Computed values

MACE-MPA-0+D3(BJ) (machine-learned potential) predicts that Sc2InAl2N5 [R3m] (remark: without LO-TO splitting) has a highest-frequency Γ mode without LO–TO splitting of 683 cm⁻¹. WC gives InGaAl₂AsP₂Sb [Pm] (shear strain of +2.25% between the [001] and [010] directions) (remark: doubtful: the gap is so narrow that the bands may be inverted) a harmonic mean of the directional hole effective masses of 0.153 mₑ. DFT-PBEsol predicts that Fe$_{2}$PtNi$_{9}$ [Cmmm] has a cell volume per atom of 11.0 Å³/atom. DFT-PBE predicts that Pb3SnS2Se2 [Pmmm] (-3% uniaxial strain along [100], other dimensions held) has an E$_{strain}$ of 7.279 meV atom⁻¹ and a uniaxial stress (tension positive) of -2.792 GPa. DFT-r2SCAN predicts that fcc In has a cell volume per atom of 26.4 Å³/atom. In the lab, In (I4/mmm) shows a volume of 26.14 Å³/atom (diffraction). PBE+D3(BJ) predicts that ordered Ga$_{0.625}$Al$_{0.375}$Se [P3m1] (+2% isotropic strain within the (0001) plane) has an electron effective mass m* of 0.12 mₑ. HSE06@PBE predicts that ordered Sn$_{0.5}$Ge$_{0.5}$S$_{2}$ [P2/m] (shear strain of +2.25% between the [010] and [001] directions) has a calculated E$_{g}$ (direct) of 1.765 eV. SCAN gives InS [I4/mcm] (+2.25% uniaxial strain along [110]) a calculated E$_{gap}$ of 0.49 eV. Experiment gives unstrained InS (Pnnm) a band gap of 1.9 eV (single crystal, 300 K, optical measurements). rSCAN predicts that TiNbO$_{4}$ [I$\bar{4}$m2] has a density of states at the Fermi energy of 0.464 states/eV per atom, a spin polarisation near the Fermi level of 76.94 % and a largest atomic spin magnetic moment of 0.419 μ_B. PET-OMAD-S (machine-learned potential) gives CsGeI$_{3}$ [R3m] a single-crystal elastic constant C44 of 8.37 GPa, a ν$_{H}$ of 0.254, a longitudinal sound velocity v$_{l}$ (polycrystalline) of 2.226 km/s, a transverse wave speed c$_{T}$ in a polycrystalline solid of 1.278 km/s and a Θ$_{D}$ (elastic) of 122.9 K. DFT-r2SCAN predicts that Ba$_{2}$SbTaO$_{6}$ [R$\bar{3}$] (remark: doubtful) has a harmonic mean of the directional hole effective masses of 0.338 mₑ. DFT-PBE predicts that CaHfPd4P4 [C2/m] (+1% uniaxial strain along [010]) has a distance from Pd to its farthest first-shell neighbor of 3.049 Å and a mean strain normal to the load axis of -0.451 %. DFT-r2SCAN gives IrPtGe2 [Pmn21] (+1.6% biaxial strain in the (001) plane, other dimensions held) an average nearest-neighbour interatomic distance of 2.487 Å, a distance from iridium to the closest atom in its first coordination shell of 2.501 Å and a distance from Ir to its farthest first-shell neighbor of 3.144 Å. DFT-r2SCAN predicts that TaW$_{3}$Mo$_{2}$N$_{6}$ [P3m1] (-1.6% isotropic strain within the (0001) plane) has a strain along the (0001) plane normal of 1.075 %. rigid-ion Morse (force field) predicts that MgSc$_{2}$SnO$_{6}$ [Imm2] has a lowest zone-center optical phonon frequency (negative if imaginary) of -94.52 cm⁻¹. DFT-PBE predicts that BaCaHf$_{2}$O$_{6}$ [I$\bar{4}$2m] has an electron effective mass m* of 0.97 mₑ. DFT-PBEsol predicts that Ni$_{5}$Co$_{3}$Al$_{8}$ [Pmmm] has a net magnetization of 0.07 Bohr magnetons per atom. DFT-PBEsol predicts that a two-dimensional crystal of MoTe$_{2}$ has an E$_{vac}$ − E$_{CBM}$ of 3.74 eV. DFT-PBEsol gives PtPd4CoSi3 [Pm] (+2.25% shear strain between [001] and [010]) a net magnetization of 0.09 Bohr magnetons per atom. DFT-PBE gives HfTaSi$_{2}$ [R$\bar{3}$m] a DOS within ~0.2 eV of E$_{F}$ of 0.542 states/eV per atom and an average Fermi velocity of 4.713 10⁵ m/s. MACE-MPA-0 (machine-learned potential) predicts that IrAgNiAl$_{9}$ [P4mm] has an E$_{f}$ of -0.21 eV/atom. DFT-PBEsol predicts that GeSe2 [I-42d] has a calculated E$_{gap}$ of 1.56 eV. When GeSe2 (amorphous) is measured, the optical gap is 2.1 eV (298 K). PET-MAD-S 1.6 (machine-learned potential) predicts that InGaZnO$_{4}$ [R3m] (+1.6% isotropic strain within the (0001) plane) has a cell volume per atom of 11.8 Å³/atom. DFT-PBE predicts that B1 InAs (remark: without LO-TO splitting) has a highest-frequency Γ mode without LO–TO splitting of 109 cm⁻¹. Experimentally, InAs (zinc blende, F-43m) has a highest zone-centre phonon of 217.3 cm⁻¹ (300 K, Raman).